monoclinic ordered AgGaSe0.5S0.5Te in #5 was studied in DFT (PBEsol), where its volume equals 25.8 Å³ per atom. Ba5SrO2Se4 in C2/m was studied in r2SCAN meta-GGA, where its volume equals 30.6 Å³ per atom. monoclinic CdPbCaO2ICl in #8 was studied in MACE-MPA-0+D3(BJ) (machine-learned potential), where its volume equals 23.1 Å³ per atom. Within HSE06 hybrid DFT, triclinic RbCsHOCl in #1 (+1.5% biaxial strain in the (001) plane) is found to have a volume of 29.6 Å³ per atom. When unstrained Ir (Fm-3m) is measured, the volume is 14.15 Å³/atom (diffraction). Within MEAM (force field), Ir (-1.5% uniaxial strain along [111]) is found to have a volume of 14.0 Å³ per atom. monoclinic In3Na2Br4Cl in #12 was studied in r2SCAN meta-GGA, where its volume equals 31.2 Å³ per atom. Within DFT-LDA, tetragonal ordered SrS0.25Se0.75 in #123 is found to have a volume of 28.1 Å³ per atom. Within PET-OMat-S (machine-learned potential), tetragonal Cu2NiIr in #99 is found to have a volume of 12.4 Å³ per atom.